We ran r²SCAN on TaCr (space group Pm-3m) (remark: without LO-TO splitting) and found that its highest-frequency Γ mode without LO–TO splitting is 259 cm^-1. When ScPdNi₄ (space group F-43m) ([110] axis strained uniaxially by +1.5%) is calculated with r²SCAN (remark: without LO-TO splitting), the highest-frequency Γ mode without LO–TO splitting is 362 cm^-1. We ran PBEsol on CsScCdCl₆ (space group P312) (remark: without LO-TO splitting) and found that its highest-frequency Γ mode without LO–TO splitting is 308 cm^-1. When ScSnTe (space group P4/nmm) (+1% equibiaxial strain in (001), other strain components zero) is calculated with r²SCAN (remark: without LO-TO splitting), the highest-frequency Γ mode without LO–TO splitting is 182 cm^-1. We ran r²SCAN on Ir₅Pt (space group Cmmm) ((001)-plane biaxial strain: +1%) (remark: without LO-TO splitting) and found that its highest-frequency Γ mode without LO–TO splitting is 194 cm^-1. We ran MACE-MPA-0 (machine-learned potential) on NaBaYWO6 (space group F-43m) (remark: without LO-TO splitting) and found that its highest-frequency Γ mode without LO–TO splitting is 829 cm^-1. When Rb₂CaCl₂I₂ (space group I4/mmm) (under 6 GPa) is calculated with r2SCAN+D4 (remark: without LO-TO splitting), the highest-frequency Γ mode without LO–TO splitting is 409 cm^-1. In experiments on CaNb2O6 (Pbcn), the highest zone-centre phonon is 904 cm⁻¹ (powder, FT-Raman at room temperature). When CaNb₂O₆ (space group C2/m) is calculated with vdW-DF (remark: without LO-TO splitting), the highest-frequency Γ mode without LO–TO splitting is 825 cm^-1. Experimentally, unstrained BiNbO4 (Pnna) has a highest zone-centre phonon of 894 cm⁻¹ (powder, Raman scattering at room temperature). We ran r²SCAN on BiNbO₄ (space group Cmc2₁) ((001)-plane biaxial strain: +1%) (remark: without LO-TO splitting) and found that its highest-frequency Γ mode without LO–TO splitting is 875 cm^-1. We ran r²SCAN on La₂Cr₂O₃Se₂ (space group I4/mmm) (lattice parameters set to La₂Cr₂O₃S₂ values) (remark: without LO-TO splitting) and found that its highest-frequency Γ mode without LO–TO splitting is 482 cm^-1. We ran PET-OMat-S (machine-learned potential) on AuAl3P4 (space group P3m1) (remark: without LO-TO splitting) and found that its highest-frequency Γ mode without LO–TO splitting is 426 cm^-1. We ran MACE-MPA-0+D3(BJ) (machine-learned potential) on stannite Cu2ZnGeS4 (space group I-42m) (+2.4% uniaxial strain along [001]) (remark: without LO-TO splitting) and found that its highest-frequency Γ mode without LO–TO splitting is 353 cm^-1. When NbRh2Hg (space group I4/mmm) (+1% biaxial strain in the (001) plane) is calculated with PBEsol (remark: without LO-TO splitting), the highest-frequency Γ mode without LO–TO splitting is 183 cm^-1. We ran PET-OMAD-S (machine-learned potential) on HfFeGa₅ (space group P4/mmm) ([100] axis strained uniaxially by -2.4%) (remark: without LO-TO splitting) and found that its highest-frequency Γ mode without LO–TO splitting is 318 cm^-1. When WAu (space group Cmme) is calculated with PET-MAD-S 1.6 (machine-learned potential) (remark: without LO-TO splitting), the highest-frequency Γ mode without LO–TO splitting is 193 cm^-1. When BaWO4 (scheelite, I41/a) at ambient pressure is measured, the highest zone-centre phonon is 926 cm⁻¹ (single crystal, 300 K, Raman scattering). We ran r²SCAN on tetragonal BaWO₄ (under 6 GPa) (remark: without LO-TO splitting) and found that its highest-frequency Γ mode without LO–TO splitting is 955 cm^-1.